RPBE run on elpasolite Cs₂AgInCl₆ finished: ΔE_f = -1.36 eV/atom
BEEF-vdW run on 1T-FeI₂ finished: a-axis length = 4.129 Å, c lattice constant = 7.154 Å; vs measured: a = 4.04, c = 6.75 Å (CdI2 type)
HSEsol run on monoclinic As₂Te₃ finished: cell volume per atom = 28.1 Å³/atom; vs measured: volume = 28.25 Å³/atom (diffraction)
LAK run on Heusler Cu₂NiSn finished: magnetic moment per atom = 0.00 Bohr magnetons per atom
MS2, Reuss's bound, as under hydrostatic pressure run on 2H-SnS₂ (P3̄m1, No. 164) finished: K_0 = 7 GPa; vs measured: bulk modulus = 27.9 GPa
r2SCANh run on perovskite SmScO₃ finished: elastic stiffness coefficient c33 = 305 GPa, elastic stiffness coefficient c44 = 90.9 GPa, elastic stiffness coefficient c66 = 111 GPa
r²SCAN run on D022 VAl₃ (I4/mmm, No. 139) finished: cell volume per atom = 14.4 Å³/atom
BEEF-vdW run on infinite-layer LaNiO₂ finished: computed bandgap energy = 0.00 eV
r2SCAN, corrected for spin-orbit coupling run on Bi₇O₅F₁₁ (C2, No. 5) finished: computed minimum vertical gap between the valence and conduction bands = 3.97 eV; vs measured: band gap = 4.05 eV (UV-vis diffuse reflectance)
vdW-DF2 run on B2 LaMg finished: ΔE_f = -0.14 eV/atom; vs measured: formation enthalpy = -4.3 kcal/mol (298 K)
GGA-PBEsol run on α-NiS finished: K_0 = 160 GPa; vs measured: bulk modulus = 156 GPa (NiAs type, isothermal, powder XRD)
vdW-DF3-opt2 run on AuTeI (P21/c) finished: a-axis length = 7.108 Å, b = 7.644 Å, c lattice constant = 7.405 Å, β = 105.51 °; vs measured: a = 7.313, b = 7.624, c = 7.255 Å (crystal structure determination, on the paper's own axes)